According to PBEsol, Pt2BiSn (space group P-6m2, hexagonal) has a volume of 21.3 Å³ per atom.

At the PBE level, HfTiO4 (space group I-4m2) (1 + 1 superlattice) shows a volume of 12.9 Å³ per atom.

At the EAM (force field) level, TaMo (space group Pm-3m, cubic) (1 + 1 superlattice) shows a volume of 16.7 Å³ per atom.

At the PET-OMat-S+D3(BJ) (machine-learned potential) level, Be4IBr6Cl (space group Pm) (1 + 1 superlattice) shows a volume of 26.9 Å³ per atom.

At the PBEsol level, smithsonite (ZnCO3) (space group R-3c) shows a volume of 9.3 Å³ per atom. Experimentally, ZnCO3 (R-3c) has a volume of 9.39 Å³/atom (diffraction).

According to PET-OMat-S (machine-learned potential), InAlN2 (space group I-42d, tetragonal) has a volume of 13.1 Å³ per atom.

According to PET-OMat-S (machine-learned potential), AgGaSeTe (space group P3m1) has a volume of 23.4 Å³ per atom.

According to PET-MAD-S 1.6 (machine-learned potential), CsKAl2F8 (space group P-4m2, tetragonal) (1 + 1 superlattice) has a volume of 17.7 Å³ per atom.